First-principles data

| crystal | symmetry | case | functional | remark | result | experimental value |
|---|---|---|---|---|---|---|
| SnBr2 | C2/m, #12 | under uniaxial strain of +0.75% in the [100] direction | LDA | - | theoretical band gap Eg 1.7 eV | unstrained SnBr2 (Pnma): band gap = 3.4 eV (powder, 300 K, diffuse reflectance) |
| Ag3Sb | Pmmn | - | PET-OMat-S (machine-learned potential) | - | wavenumber of the lowest-lying optical phonon at the Brillouin zone centre (negative if imaginary) 32.04 cm-1 | - |
| PbZnK2O4 | P2/m, #10 | lattice fixed to that of K2CdPbO4 | HISS+SOC | - | theoretical lowest direct bandgap 3.314 eV | - |
| Ag2P2O7 | C2/m | +3.38% shear strain between [001] and [010] | r2SCAN | - | mean nearest-neighbour (NN) spacing 1.635 Å; shortest center-to-vertex distance in the O coordination polyhedron 1.508 Å; maximum first-shell bond length around oxygen 1.583 Å | - |
| TlNa2AsSe4 | I-42m, #121 | - | PET-OMat-S (machine-learned potential) | - | formation energy per atom -0.5 eV/atom | - |
| ZnAl2O4 spinel | Fd-3m | -2.25% uniaxial strain along [111] | rigid-ion Morse (force field) | - | ΔE vs. the undeformed cell 4.772 meV per atom; stress along the uniaxial loading direction (positive for tension) -7.176 GPa | - |
| Bi2Ba3O8 | R-3m, #166 | - | HSE06+BSE | - | lowest direct exciton binding energy 0.710 eV; lowest dipole-allowed exciton energy 2.421 eV | - |
| PbBrI | P21/m, #11 | - | DD-RSH-CAM | - | theoretical band gap Eg 3.8 eV | - |
| Al7P5Sb2 | R3m | - | PBEsol+D3(BJ) | doubtful: it includes the strain energy of another functional's geometry | formation energy per atom -0.3 eV/atom | - |
| CdBeGe2As4 | I-4, #82 | - | PET-OMAD-S (machine-learned potential) | - | elastic stiffness coefficient c44 44.03 GPa; Poisson's ratio νH in the Hill approximation 0.275; aggregate compressional wave velocity VP 4.538 km/s; S-wave velocity of the polycrystalline material 2.529 km/s; elastic-constant Debye temperature TD 298.3 K | - |
| ZrInCsF6 | C2, #5 | - | PBEsol | - | wavenumber of the lowest-lying optical phonon at the Brillouin zone centre (negative if imaginary) -26.13 cm-1; mean electronic dielectric constant ε∞ 2.326; static refractive index n(0) averaged over directions 1.525 | - |
| Ba2CuO2F | R-3m | +2% biaxial strain in the (0001) plane, other dimensions held | r2SCAN | - | ΔE vs. the undeformed cell 6.999 meV per atom; direction-averaged in-plane stress σip (positive for tension) 2.493 GPa | - |
| MgSeO4 | I-4, #82 | (001) plane strained biaxially by +1.5%, remaining dimensions unchanged | MS0 | - | ΔE vs. the undeformed cell 0.075 meV per atom; direction-averaged in-plane stress σip (positive for tension) 0.419 GPa | - |
| Ga3AlN2P2 | P3m1 | +0.75% uniaxial strain along [11-20] | MS-PBEl | - | DOS within ~0.2 eV of EF 0.071 states/eV per atom | - |
| PdSrSi3 | I4mm, #107 | - | r2SCAN | - | elastic stiffness coefficient c33 152.0 GPa; elastic stiffness coefficient c44 60.08 GPa; Poisson's ratio νH in the Hill approximation 0.286; aggregate compressional wave velocity VP 5.598 km/s; S-wave velocity of the polycrystalline material 3.064 km/s; elastic-constant Debye temperature TD 383.7 K | Debye temperature = 359 K (polycrystal, calorimetric, low-temperature heat capacity) |
| YScAlN3 | P3m1 | - | mBJ | - | conduction-band effective mass 0.39 m0 | - |